In experiments on GeAs (monoclinic layered, C2/m), the band gap is 0.8 eV (single crystal, 77 K, scanning tunnelling spectroscopy).
Q: What does DFT-HSE06 give for GeAs (#148)?
A: The computed band gap is 1.81 eV.

Q: What does DFT-HSE06 give for VTe4 (#124)?
A: The computed band gap is 0.24 eV.